GGA-PBEsol run on MnZnCd₂In₃ (space group #12) finished: volume = 21.2 Å³ per atom
WC run on Mn2Co3Si (space group P63/mmc) finished: net moment = 1.81 μB per atom
PET-OMAD-S (machine-learned potential) run on WPt₄ (space group #87), (110) biaxial strain, ε = -1.2% finished: volume = 14.8 Å³ per atom
GGA-PBEsol run on AlMo (space group #12) finished: theoretical band gap = 0.00 eV
GGA-PBEsol run on HfMnCoPt (space group Pmmm), -1% biaxial strain in the (001) plane finished: longest distance from Mn to its first shell of neighbours = 2.800 Å, strain normal to the (001) plane = 1.037 %
r²SCAN+SOC run on Zr₅In₂C₃ (space group #166) finished: density of states within about 0.2 eV of the Fermi level = 0.244 states/eV per atom
TASK run on C₄H₃Cl₂NS (space group #14), at p = 3 GPa finished: hole mass (harmonic mean over directions) = 1.928 m_e
r²SCAN+D4 run on P (space group #229) finished: density of states within about 0.2 eV of the Fermi level = 0.439 states/eV per atom, mean Fermi velocity = 16.79 10⁵ m/s, energy relative to the R-3m structure = 829.5 meV/atom
SevenNet-0 (machine-learned potential) run on FePt4PdAs (space group P4/mmm) finished: elastic constant C44 = 57.28 GPa, highest zone-centre vibration of the computed cell = 208.6 cm⁻¹, Poisson's ratio (Hill average) = 0.361, longitudinal speed of sound in a polycrystal = 4.095 km/s, transverse speed of sound in a polycrystal = 1.910 km/s, elastic Debye temperature = 255.1 K
r²SCAN+D3(BJ)-ATM run on ScPtAuAl (space group #216) finished: density of states within about 0.2 eV of the Fermi level = 0.431 states/eV per atom, mean Fermi velocity = 7.678 10⁵ m/s
HSE06+D3(BJ) run on Ag2S3 (space group R-3m), at 2.5 GPa finished: theoretical band gap = 0.00 eV
spline MEAM (force field) run on hexagonal close-packed Ti finished: volume = 17.4 Å³ per atom [experiment: volume = 17.64 Å³/atom (diffraction)]
vdW-DF run on W2CoAg (space group Pmm2) finished: density of states within about 0.2 eV of the Fermi level = 0.836 states/eV per atom, mean Fermi velocity = 3.264 10⁵ m/s
r²SCAN+rVV10 run on Pt₄Cu₃Al (space group #139), (001) biaxial strain, ε = +2% finished: density of states within about 0.2 eV of the Fermi level = 0.344 states/eV per atom
GGA-PBEsol run on Pb₃HgTe₄ (space group #123), at p = 6 GPa (remark: doubtful: two programs disagree under PBEsol) finished: refractive index at 589 nm = 4.060
GGA-PBEsol run on AgAu₃O₄ (space group #2), ordering with P1̄ symmetry, 46% of pairs unlike finished: energy of formation = -0.08 eV per atom
r²SCAN+D3(BJ) run on Te₃P₄ (space group #166) (remark: doubtful) finished: density of states within about 0.4 eV of the Fermi level = 0.221 states/eV per atom
LDA run on ordered Sc₀.₂₅Al₀.₇₅N (space group #160), (112̄0) in-plane biaxial strain of -2.25%, no out-of-plane cell relaxation finished: mean electron mass = 0.98 electron masses
PBEsol+DMFT run on Ni₇Cu₂ (space group #162), at p = 12 GPa finished: largest lasting moment of a d shell in the paramagnet = 0.285 μB, largest instantaneous moment of a d shell = 1.018 μB, mass enhancement of the quasiparticles = 2.068
TASK run on AlSe2 (space group P-1) finished: theoretical smallest direct gap = 2.035 eV
r²SCAN run on tetragonal ZnV₂O₄ finished: density of states within about 0.4 eV of the Fermi level = 0.454 states/eV per atom, largest spin moment on one atom = 1.730 μB [experiment: ordered moment = 0.65 μB (for V, 1.8 K, neutron powder diffraction)]
r²SCAN run on Ge₂H₆Zn (space group #14) finished: theoretical band gap = 2.84 eV
r²SCAN run on LuSbO₄ (space group #141) finished: mean electron mass = 0.37 electron masses
SCAN+rVV10 run on Mn₅B₂Si (space group #140) finished: density of states within about 0.4 eV of the Fermi level = 0.499 states/eV per atom, spin polarisation near the Fermi level = 39.04 %, largest spin moment on one atom = 2.357 μB
PET-OMat-S (machine-learned potential) run on MnFeIr₂Co₂Pb₂ (space group #115) finished: elastic constant C44 = 57.30 GPa, Poisson's ratio (Hill average) = 0.399, longitudinal speed of sound in a polycrystal = 3.724 km/s, transverse speed of sound in a polycrystal = 1.530 km/s, elastic Debye temperature = 205.9 K
HSE06+BSE run on akimotoite (MgSiO₃), (112̄0) biaxial strain, ε = +3% finished: reflectance at 589 nm = 8.237 %, refractive index at 589 nm = 1.805, refractive index at 193 nm = 2.177, extinction coefficient at 193 nm = 0.000 [experiment: unstrained MgSiO3 (phase not stated): refractive index = 1.65 (at 589 nm)]
GGA-PBEsol run on Pd₃Ni₂ (space group #15), spin-polarized, FM finished: net moment = 0.51 μB per atom
SevenNet-0 (machine-learned potential) run on Li₃PuO₄ (space group #139) finished: elastic constant C44 = 57.50 GPa, Poisson's ratio (Hill average) = 0.237, longitudinal speed of sound in a polycrystal = 5.283 km/s, transverse speed of sound in a polycrystal = 3.102 km/s, elastic Debye temperature = 469.9 K
r²SCAN run on Ge2TiSnO6 (space group Fm-3m) finished: energy of formation = -1.62 eV per atom
HSE run on Sc₄Ag₂HgAl (space group #166) finished: bulk modulus = 85 GPa
GAM run on N2O (space group Pnma) (remark: doubtful) finished: hole mass (harmonic mean over directions) = 4.261 m_e
r²SCAN+rVV10 run on Ti₂SnPtS₈ (space group #156), (0001) biaxial strain, ε = -1.6% finished: lattice constant a = 3.460 Å, lattice constant c = 23.04 Å, density = 4.630 g/cm³, mean distance to the nearest neighbour = 2.439 Å, shortest distance from Pt to its first shell of neighbours = 2.372 Å, longest distance from Pt to its first shell of neighbours = 2.374 Å